crystal  symmetry  experiment  theory  volume [Å³ per atom]
Y2Pt2Ga3  P-1  -  r2SCAN  19
CoPtGe4  R-3m  -  PBEsol  16
V3AlN  Cmcm  -  MACE-MPA-0 (machine-learned potential)  12
MoPd12  Im-3  -  PET-OMat-S (machine-learned potential)  16
Ba2Si3O8 (dibarium trisilicate)  P21/c  volume = 15.64 Å³/atom (diffraction)  r2SCAN  16
AgLiCdSiSeS3  P1  -  PBEsol  22
K2NaNbSe4  I-42m  -  PET-OMat-S+D3(BJ) (machine-learned potential)  29
ordered Sn0.5Ge0.25Si0.25O2  Imm2  -  MACE-MPA-0+D3(BJ) (machine-learned potential)  11
KCN6O2  P-1  -  PBEsol  13
Al2S2Te  C2/m  -  SevenNet-l3i5+D3(BJ) (machine-learned potential)  23
LaY3Si4  Amm2  -  r2SCAN  23
BaTiO3 (BTO)  C2/m  BaTiO3 (R3m): volume = 12.85 Å³/atom (diffraction)  r2SCAN+D3(BJ)-ATM  16
KCrSeTe  R3m  -  PBEsol  25
SrZn4O5  C2/m  -  r2SCAN  11
LaRhCuZn  R3m  -  PBEsol  19
Ti3Co2Ga3  P-62m  -  r2SCAN  14